DFT results

- AuRh3Ta4 in I4/mmm: PET-OMat-S (machine-learned potential) v_t (polycrystal) 2.272 km s⁻¹, Debye temperature from elastic wave velocities 299.7 K
- CsCuC2 in P4/mmm: rev-vdW-DF2 frequency of the lowest Γ-point optical mode (negative values denote imaginary frequencies) 31.74 cm⁻¹
- SrNaSCl in R3m: TASK (remark: doubtful) directional harmonic mean hole mass ⟨1/m_h*⟩⁻¹ 2.008 m0
- Ga3AlMg2O8 in Cm: WC average electron effective mass 0.29 m0
- SrCu2Sn2 in C2/m: PET-MAD-S 1.6 (machine-learned potential) E_form -0.38 eV atom⁻¹
- PdLaAs in P6_3/mmc: PBEsol frequency of the lowest Γ-point optical mode (negative values denote imaginary frequencies) -30.82 cm⁻¹
- 6H-SiC in P6_3mc, ε_biax = +0.8% in the (0001) plane: GW (G0W0@HSE06) calculated minimum vertical band gap 4.423 eV [expt.: unstrained SiC (cubic, F-43m): smallest direct gap = 6.0 eV (300 K)]
- W2SO5 in P4mm: HSE06 directional harmonic mean hole mass ⟨1/m_h*⟩⁻¹ 1.597 m0, highest Gamma-point phonon wavenumber of the calculated cell 1087 cm⁻¹
- Sr2BaPbTe4 in P2/m: r2SCAN ρ 5.524 g/cm³, average nearest-neighbor distance ⟨d_NN⟩ 3.352 angstrom, unit-cell parameter a 8.273 angstrom, b lattice parameter 4.782 angstrom, unit cell dimension c 8.302 angstrom, β angle of the conventional unit cell 109.4 deg
- Ta2ZrWGe2 in I4mm: HSE06 E_form -0.28 eV atom⁻¹
- V3Ba2O9 in P2_1, ε_biax = -1% in the (001) plane: r2SCAN frequency of the lowest Γ-point optical mode (negative values denote imaginary frequencies) 44.21 cm⁻¹
- ZrLiRbF6 in P312: PBEsol static dielectric constant κ 6.2
- Zn2Rb2OSeS in Cm: r2SCAN calculated electronic band gap 2.63 eV
- Ag3AsSe4 in P-43m: SevenNet-l3i5 (machine-learned potential) (remark: without LO-TO splitting) highest Γ-point phonon frequency 238 cm⁻¹
- Fe3Ti2P2 in R3m: PBEsol C13 155.8 GPa, C33 376.4 GPa, C44 116.9 GPa, polycrystalline Poisson's ratio ν (Hill average) 0.282, isotropic aggregate V_P 7.725 km s⁻¹, v_t (polycrystal) 4.259 km s⁻¹
- Zr4GeSi in I422: r2SCAN+D3(BJ)-ATM cell volume per atom 19.5 Å3/atom
- RhSrAs in P6_3/mmc: r2SCAN E_form -0.93 eV atom⁻¹
- In7P4As3 in R3m: r2SCAN cell volume per atom 26.9 Å3/atom
- ZnCuTiMg in F-43m, +3% equibiaxial strain in (110), other strain components zero: PBEsol electronic density of states near the Fermi level (within about 0.2 eV) 0.558 states/eV per atom, ⟨v_F⟩ 3.995 10⁵ m/s, strain energy 19.49 meV per atom, mean biaxial stress (tension positive) 6.465 GPa
- InZr3 in P6_3/mmc, constrained to the Ti3In lattice: HSE03 calculated electronic band gap 0.00 eV
- Cu2PtIn in I4/mmm, on the lattice of Rh2PtIn: HSE06 electronic density of states near the Fermi level (within about 0.2 eV) 0.274 states/eV per atom, ⟨v_F⟩ 12.73 10⁵ m/s
- Tl2MgCaBrCl5 in P1, P = 1 GPa: PBEsol largest Ca–ligand distance in the first coordination shell 2.831 angstrom, ΔV/V_0 -2.891 %
- NiCoNbSi2 in F222: rMS-RPBEl (remark: doubtful) cell volume per atom 12.7 Å3/atom
- V3CN2 in Immm: HSE06 (remark: doubtful: it includes the strain energy of another functional's geometry) E_form -0.87 eV atom⁻¹
- MgSiO3 post-perovskite in Cmcm, +1% [010] uniaxial strain: r2SCAN+D4 cell volume per atom 8.1 Å3/atom [expt.: unstrained MgSiO3 (Pbca): volume = 10.41 Å³/atom (diffraction)]
- AuCuRb2C4 in Pmmm, P = 1.5 GPa: evGW@r2SCAN calculated minimum vertical band gap 3.503 eV
- AuPt2Y2Ca in I4mm: HSE06 cell volume per atom 22.1 Å3/atom
- Sr2PdTeO6 in C2/m: PET-OMAD-S (machine-learned potential) frequency of the lowest Γ-point optical mode (negative values denote imaginary frequencies) 107.1 cm⁻¹, average lattice thermal conductivity at 300 K 5.565 W/mK, average κ_L at 300 K (isotopically pure) 5.591 W/mK
- Al3NPAs in P3m1, ε_biax = +1% in the (11-20) plane: r2SCAN ε_zz (z normal to the (11-20) plane) -0.878 %
- Rh3RuMo2Si2 in I4mm, -1.6% [110] uniaxial strain: v2-sregTM electronic density of states near the Fermi level (within about 0.2 eV) 0.456 states/eV per atom
- TaLaC2 in R-3m: HSE06 frequency of the lowest Γ-point optical mode (negative values denote imaginary frequencies) 99.50 cm⁻¹
- Pd4Si3Ge in Pm: r2SCAN+SOC E_form -0.48 eV atom⁻¹